Simulation summary

[hybrid DFT (HSE06)] MnGa2 [P6/mmm]: V/N = 17.1 Å^3/atom
[BEEF-vdW] Mg2ZnC3N6 [C2/m]: V/N = 11.2 Å^3/atom
[PET-OMAD-S (machine-learned potential)] MgCdZnTe3 [Cm]: V/N = 31.8 Å^3/atom
[DFT (PBEsol)] KCu4P3 [R-3m]: V/N = 16.9 Å^3/atom
[hybrid DFT (HSE06)] spinel CdIn2O4 [Fd-3m], -2.4% biaxial strain in the (111) plane: V/N = 13.5 Å^3/atom [expt.: unstrained CdIn2O4 (Fd-3m): volume = 13.75 Å³/atom (diffraction)]
[DFT (PBEsol)] BaAu2PbTe4 [I222] (remark: doubtful: it relaxed to a cell whose proportions differ from the given one's by over 8%): V/N = 32.3 Å^3/atom
[vdW-DF2] Ba2CoAgC [P4/mmm], at 3 GPa: V/N = 25.6 Å^3/atom
[optB88-vdW] GaAl3AsSb3 [P3m1], +2.4% uniaxial strain along [0001]: V/N = 29.6 Å^3/atom
[DFT (r2SCAN)] InGa3P4 [R3m]: V/N = 21.6 Å^3/atom
[PET-MAD-S 1.6 (machine-learned potential)] InGaAl4N6 [P3m1]: V/N = 11.4 Å^3/atom
[MACE-MPA-0 (machine-learned potential)] LaScPd2 [P4/mmm]: V/N = 21.2 Å^3/atom
[DFT-LDA] Cd2GeSiAs4 [I-4]: V/N = 23.8 Å^3/atom
[HSE06+D3(BJ)] 1T-NbS2 [P-3m1]: V/N = 17.7 Å^3/atom
[hybrid DFT (HSE06)] Gd3GaO6 [Cm]: V/N = 15.5 Å^3/atom [expt.: Gd3GaO6 (Cmc21): volume = 13.90 Å³/atom (293 K, diffraction)]
[DFT (PBEsol)] Rh2AgIn [P4/mmm]: V/N = 15.7 Å^3/atom
[r2SCAN+D3(BJ)] InSiS3 [C2/m]: V/N = 22.1 Å^3/atom
[DFT (r2SCAN)] Ra4SrO5 [I4/m]: V/N = 22.2 Å^3/atom
[PET-OMat-S (machine-learned potential)] RbWF6 [R-3]: V/N = 17.9 Å^3/atom
[DFT (PBEsol)] YLu3Co4C4 [I-42m]: V/N = 13.9 Å^3/atom
[DFT (PBEsol)] InAl4N5 [R-3m]: V/N = 9.1 Å^3/atom
[hybrid DFT (HSE06)] VSb2 [I4/mcm]: V/N = 19.5 Å^3/atom [expt.: volume = 20.18 Å³/atom (293 K, diffraction)]
[MACE-MPA-0+D3(BJ) (machine-learned potential)] BiSb3S4Te2 [Cm], +2% uniaxial strain along [010]: V/N = 26.6 Å^3/atom
[mBEEF] PdZnAs [F-43m]: V/N = 16.9 Å^3/atom
[DFT-LDA] Y2AsN [P4/mmm]: V/N = 18.7 Å^3/atom
[PET-MAD-S 1.6 (machine-learned potential)] CaCdGa3 [I-4m2]: V/N = 20.9 Å^3/atom
[DFT (r2SCAN)] InS [Pnnm], +0.8% biaxial strain in the (001) plane: V/N = 25.2 Å^3/atom [expt.: unstrained InS (Pnnm): volume = 23.29 Å³/atom (diffraction)]
[MS0] GaB2NAs2 [P3m1], at 3 GPa: V/N = 12.9 Å^3/atom
[AM05] HfRuIr6 [P4/mmm]: V/N = 14.4 Å^3/atom
[PET-OMAD-S (machine-learned potential)] TiTaVRh [F-43m]: V/N = 14.9 Å^3/atom
[hybrid DFT (HSE06)] Li2RhGa [F-43m]: V/N = 13.1 Å^3/atom [expt.: volume = 13.72 Å³/atom (diffraction)]
[MACE-MPA-0 (machine-learned potential)] HfAuZn2 [Fm-3m]: V/N = 16.6 Å^3/atom
[MACE-MPA-0 (machine-learned potential)] Nb2Pd [I4/mcm], -1.6% biaxial strain in the (001) plane: V/N = 17.3 Å^3/atom